Crystal	Space group	System	Functional	Remark	Result	measured
Bi<sub>3</sub>Sn<sub>3</sub>Cu<sub>4</sub>Au<sub>2</sub>	P3m1	Pt dopant on an Au site (next to 6 Bi and 2 Cu), 1-in-6 replacement	SOGGA	-	DOS near E<sub>F</sub> (about ±0.4 eV) 0.417 states/eV per atom	-
zinc molybdate (ZnMoO<sub>4</sub>)	P2/c	-	DFT-HSE06	-	a-axis length 4.704 Å; unit-cell edge length b 5.772 Å; cell length c 4.868 Å	a = 4.698, b = 5.738, c = 4.896 Å (single crystal, 293 K, single-crystal X-ray diffraction, on the paper's own axes)
Li3CuCl4	R3m	(11-20) surface, 3.8 Å film	HISS	doubtful: it includes the strain energy of another functional's geometry	specific surface energy 0.18 J/m2	-
LaCaSe<sub>2</sub>	I4<sub>1</sub>/amd	-	PET-OMAD-S (machine-learned potential)	-	formation energy -1.93 eV per atom	-
Sn<sub>2</sub>Rh	I4/mcm	Pd dopant on a Rh site, 1-in-8 replacement	DFT-PBEsol	-	energy of substitution 0.09 eV	-
InBi<sub>2</sub>ScO<sub>6</sub>	R3	Cd dopant on a Sc site, 14.3% Cd substitution	DFT-HSE06	-	net spin magnetisation per cell 1 Bohr magnetons	-
La8PtAu2	C2/m	(110) surface, 10.0 Å film	DFT-PBEsol	-	work function 2.84 eV	-
TiInTlF<sub>6</sub>	Cm	-	DFT-PBEsol	-	polycrystalline transverse sound velocity 1.117 km/s; θ<sub>D</sub> from elastic constants 147.9 K	-
RbLiHgF6	P312	(11-20) surface, 8.1 Å film	PET-MAD-S 1.6 (machine-learned potential)	-	specific surface energy 0.35 J/m2	-
AlScRb<sub>2</sub>F<sub>4</sub>Cl<sub>4</sub>	I4/mmm	-	SCAN+rVV10	-	computed energy band gap 4.98 eV	-
SbTeBr	P3m1	As dopant on a Te site, 1-in-9 replacement	r2SCAN+D3(BJ)	-	a-axis length 4.139 Å; cell length c 6.630 Å; average bond length at the dopant site (3 nearest neighbors) 2.713 Å; relative change in volume per atom -2.816 %	-
FeNi5	Cmmm	-	DFT-HSE06	-	magnetic moment 1.22 Bohr magnetons per atom	-
Ta<sub>2</sub>Hf<sub>2</sub>C<sub>3</sub>	R3m	neutral Ta-on-Hf antisite (3-fold site), 28-atom supercell, referenced to the pure elements	AM05	doubtful: it includes the strain energy of another functional's geometry	defect formation enthalpy ΔH<sub>f</sub> 0.46 eV	-
Sn<sub>3</sub>InLa<sub>3</sub>	C2/m	(001) facet, film thickness 14.7 Å	DFT-r2SCAN	-	specific surface energy 0.77 J/m2	-
Sr<sub>3</sub>NaSb<sub>2</sub>H	Immm	(100) facet, film thickness 11.8 Å	DFT-r2SCAN	-	film thickness (nucleus to nucleus) 11.03 Å; closest atom–atom distance 2.245 Å	-
La<sub>4</sub>AsTe<sub>3</sub>	Cmmm	Br dopant on a Te site (site 2 of 2), 1-in-12 replacement	DFT-HSE06	doubtful: it includes the strain energy of another functional's geometry	energy of substitution 0.70 eV	-
Sr2Ir3CuGa4	P-4m2	Ca substituting for Sr, 25% Ca	AM05	-	DOS near E<sub>F</sub> (about ±0.4 eV) 0.466 states/eV per atom	-
Co<sub>2</sub>TaB<sub>4</sub>	Immm	(100) facet, film thickness 7.6 Å	DFT-HSE06	doubtful: it includes the strain energy of another functional's geometry	specific surface energy 3.55 J/m2	-
GdFeO3-type lanthanum titanium trioxide	-	F dopant on an O site (5-fold site), 4.17% F substitution	DFT-HSE06	doubtful: the cells may differ in a second way, such as a distortion that only some of them made, so their differences needn't come from the stated change	DOS near E<sub>F</sub> (about ±0.4 eV) 0.244 states/eV per atom	-
NiIrSr<sub>2</sub>O<sub>6</sub>	I4/m	K dopant on a Sr site, 1-in-8 replacement	DFT-PBEsol	doubtful: the moment doesn't fit the electron count, so bands are partly filled on this k-mesh	DOS near E<sub>F</sub> (about ±0.4 eV) 0.567 states/eV per atom; spin polarization near the Fermi level 6.08 %; net spin magnetisation per cell 18.21 Bohr magnetons; largest atomic spin magnetic moment 1.655 Bohr magnetons	-
In3AsSb2	C2/m	Sn substituting for Sb (next to 5 In and 1 Sb), 1 in 8	DFT-r2SCAN	-	DOS near E<sub>F</sub> (about ±0.4 eV) 0.372 states/eV per atom	-
yttrium oxide (Y<sub>2</sub>O<sub>3</sub>)	-	(001) film, approximately 13 Å thick	DFT-PBEsol	-	computed energy band gap 2.48 eV	-
cubic BaZrO3	Pm-3m	Co substituting for Zr, 1 in 8	DFT-HSE06	doubtful	computed largest energy gap near the Fermi level 1.677 eV; computed highest occupied to lowest unoccupied eigenvalue gap 1.677 eV; net spin magnetisation per cell 5 Bohr magnetons; largest atomic spin magnetic moment 3.434 Bohr magnetons	undoped BaZrO3 (cubic perovskite, Pm-3m): band gap = 5.3 eV
SnAu	Pm-3m	(110) surface, 7.4 Å film	DFT (LDA)	-	DOS near E<sub>F</sub> (about ±0.2 eV) 0.476 states/eV per atom	-
SrPd2Sb	Pnma	(100) surface, 11.6 Å film	PET-MAD-S 1.6 (machine-learned potential)	-	specific surface energy 0.98 J/m2	-
BaCe2ZnS5	I4/mcm	neutral Ba vacancy, 36-atom cell	PBEsol+SOC	doubtful: the moment doesn't fit the electron count, so bands are partly filled on this k-mesh	net spin magnetisation per cell 5.636 Bohr magnetons; largest atomic spin magnetic moment 0.705 Bohr magnetons; maximum absolute m<sub>orb</sub> over all atomic sites 0.716 Bohr magnetons	-
IrNi<sub>3</sub>La<sub>2</sub>Ge<sub>4</sub>	P4mm	-	DFT-HSE06	-	DOS near E<sub>F</sub> (about ±0.4 eV) 0.471 states/eV per atom	-
Sn<sub>2</sub>Al<sub>2</sub>La<sub>3</sub>	Immm	(100) facet, film thickness 6.6 Å	DFT-r2SCAN	-	average nearest-neighbor distance 2.963 Å; film thickness (nucleus to nucleus) 4.612 Å; closest atom–atom distance 2.571 Å	-
Cu<sub>3</sub>Zr<sub>5</sub>	P4/mmm	neutral Zr vacancy (site 1 of 3), calculated in a cell of 32 atoms	HSEsol	-	DOS near E<sub>F</sub> (about ±0.4 eV) 0.638 states/eV per atom	-
Sr3As2	Immm	(010) surface, 8.9 Å film	sX-LDA	doubtful: it includes the strain energy of another functional's geometry	specific surface energy 0.47 J/m2	-
SrZnOTe	P63mc	(11-20) surface, 8.3 Å film	r2SCAN+D4	-	ionization potential 4.97 eV	-
Al<sub>2</sub>CuCoRu<sub>2</sub>	P4/mmm	(110) facet, film thickness 4.1 Å	DFT-r2SCAN	doubtful: it includes the strain energy of another functional's geometry	specific surface energy 2.12 J/m2	-